compound; space group; system; functional; remark; result; measured
L12 Ir3Hf; -; -; r2SCAN; -; density of states within about 0.4 eV of the Fermi energy 0.709 states/eV per atom; -
AgAuNiPd; Cm, #8; Cu_Pd, 25% Cu-doped; PBE; doubtful; "density of states within about 0.4 eV of the Fermi energy 0.851 states/eV per atom; electron spin polarization in an energy window around EF -24.97 %"; -
hcp cobalt; -; -; PBEsol; -; "density of states within about 0.4 eV of the Fermi energy 0.974 states/eV per atom; electron spin polarization in an energy window around EF -47.79 %; maximum site-projected spin moment 1.583 μ_B; directionally averaged bare plasma frequency 6.358 eV; in-plane Drude plasma frequency 6.123 eV; Drude plasma energy ħω_p along the c axis 6.803 eV"; ordered moment 1.71 μB (powder, for Co), plasma energy 3.97 eV (Drude fit by eye to infrared optical constants)
MoHfC; Pnma, #62; -; PBE; -; density of states within about 0.4 eV of the Fermi energy 0.540 states/eV per atom; -
Hf3S3TeSe2; C2/m, #12; -; PBE+D3(BJ); -; "density of states within about 0.4 eV of the Fermi energy 0.159 states/eV per atom; ΔE_mix vs. P-3m1 HfSSe and P-3m1 HfSTe 5.868 meV per atom"; -
Fe3Re; P63/mmc, #194; -; LDA; -; density of states within about 0.4 eV of the Fermi energy 1.001 states/eV per atom; -
AlY2Si2; Immm, #71; -; PBEsol; -; density of states within about 0.4 eV of the Fermi energy 0.431 states/eV per atom; -
Ta2Ti3Si3; Ama2, #40; Ti_Ta (q = 0) (15-fold site), 32-atom simulation cell; LDA; -; density of states within about 0.4 eV of the Fermi energy 0.744 states/eV per atom; -
Mo3NbS8; Pmm2, #25; -; PBE+D3(BJ); -; density of states within about 0.4 eV of the Fermi energy 0.239 states/eV per atom; -
NbScSi2; Pmc21, #26; Si_i (q = 0), 32-atom simulation cell; vdW-DF-cx; -; density of states within about 0.4 eV of the Fermi energy 0.383 states/eV per atom; -
CoNi3Si8; Cmmm; neutral Ni vacancy (site 2 of 2), 24-atom cell; r2SCAN; -; density of states within about 0.4 eV of the Fermi energy 0.225 states/eV per atom; -
Al8Cu3Pt; C222, #21; Al_Cu (q = 0) (site 2 of 3), 36-atom simulation cell; PBEsol; -; density of states within about 0.4 eV of the Fermi energy 0.358 states/eV per atom; -
ZrHfSe3Te; P3m1, #156; -; rSCAN; -; density of states within about 0.4 eV of the Fermi energy 0.157 states/eV per atom; -
Ni3Al5; C2/m; neutral Al vacancy (next to 6 Al and 6 Ni), 32-atom cell; r2SCAN; -; density of states within about 0.4 eV of the Fermi energy 0.393 states/eV per atom; -
Al3CuPt; P3m1, #156; Cu_Al (q = 0) (next to 3 Cu and 3 Pt), 30-atom simulation cell; PBE; -; density of states within about 0.4 eV of the Fermi energy 0.216 states/eV per atom; -
Cr5P4I4; P3m1, #156; Te_I (3-fold site), 1/8 substitution; PBEsol; -; "density of states within about 0.4 eV of the Fermi energy 0.384 states/eV per atom; electron spin polarization in an energy window around EF 29.71 %; total spin moment per cell 24.15 μ_B; maximum site-projected spin moment 2.438 μ_B"; -
HfNi4AsP; Cmmm; -; revTPSS; -; density of states within about 0.4 eV of the Fermi energy 0.685 states/eV per atom; -
ZrVN2; P-3m1; under -4.5% of biaxial strain in the (0001) plane (on the ordered crystal's own axes); optB88-vdW; -; density of states within about 0.4 eV of the Fermi energy 0.549 states/eV per atom; -
ZrHf5N6; P2/m, #10; O_i (q = 0), 24-atom simulation cell; vdW-DF2; -; density of states within about 0.4 eV of the Fermi energy 0.266 states/eV per atom; -
barium (Ba); Im-3m, #229; -; WC; -; density of states within about 0.4 eV of the Fermi energy 1.401 states/eV per atom; -
Ga2Pt3La; P6/mmm, #191; Al_Ga, 25% Al-doped; PBEsol; doubtful; density of states within about 0.4 eV of the Fermi energy 0.449 states/eV per atom; -
HfMo2; Fd-3m; -; r2SCAN; -; density of states within about 0.4 eV of the Fermi energy 0.527 states/eV per atom; -
zirconium (Zr); Cmcm, #63; Ca_Zr, 12.5% Ca-doped, under -1.5% (10-10) epitaxial strain; PBE; doubtful: the average over energy may be far from the value at the Fermi level itself, and can even change the other way; density of states within about 0.4 eV of the Fermi energy 1.145 states/eV per atom; -
Pt4S3Se3Te2; Pm, #6; V_Se (q = 0) (site 3 of 3), 24-atom simulation cell; r²SCAN+rVV10; -; density of states within about 0.4 eV of the Fermi energy 0.255 states/eV per atom; -